Simulation summary

The neutral Se vacancy (V(Se)) in Ba3SSe2 (P-3m1) (supercell of 24 atoms) was studied in CAM-B3LYP (remark: doubtful: the moment doesn't fit the electron count, so bands are partly filled on this k-mesh), where its computed max. energy gap near EF equals 1.976 eV, its computed E_gap (HOMO-LUMO) equals 0.000 eV, its net spin magnetization integrated over the cell equals 1.5 Bohr magnetons and its largest atomic spin magnetic moment equals 0.018 Bohr magnetons.
The neutral Te vacancy (V(Te)) (site 2 of 4) in a sheet of rhenium ditelluride (supercell of 36 atoms) was studied in DFT-r2SCAN, where its computed max. energy gap near EF equals 0.491 eV and its computed E_gap (HOMO-LUMO) equals 0.491 eV.
Within DFT-PBEsol, neutral Ag on the Bi site (Ag(Bi)) in Ag3Bi3ZrS8 (R-3m) (supercell of 30 atoms) is found to have a computed max. energy gap near EF of 0.536 eV and a computed E_gap (HOMO-LUMO) of 0.000 eV.
Within DFT-PBEsol, GeSi5 (P63mc) is found to have a computed max. energy gap near EF of 0.253 eV and a computed E_gap (HOMO-LUMO) of 0.253 eV.
Se substituting for O (site 2 of 3) in Sr2Hf3O8 (C2/m) (1 in 16) was studied in DFT-PBEsol, where its computed max. energy gap near EF equals 3.387 eV and its computed E_gap (HOMO-LUMO) equals 3.387 eV.
Within PBE0, a S substitutional on O (S(O)) (site 2 of 2) in monoclinic lanthanum niobate (site fraction 1/16) is found to have a computed max. energy gap near EF of 4.756 eV and a computed E_gap (HOMO-LUMO) of 4.756 eV. Experiment gives LaNbO4 (C2/c) an optical gap of 4.35 eV (from a fit that allows for excitons, at an unstated temperature, by diffuse reflectance, on a powder).
An As substitutional on P (As(P)) (site 1 of 8) in ordered Ga1.5Al1.5BP4 (R3m) (site fraction 1/24) was studied in DFT-HSE06, where its computed max. energy gap near EF equals 1.556 eV and its computed E_gap (HOMO-LUMO) equals 1.556 eV.
Neutral P on the In site (P(In)) in ordered In0.25Ga0.75P (P-4m2) (supercell of 32 atoms) was studied in PBE0+SOC (remark: doubtful), where its computed max. energy gap near EF equals 1.240 eV.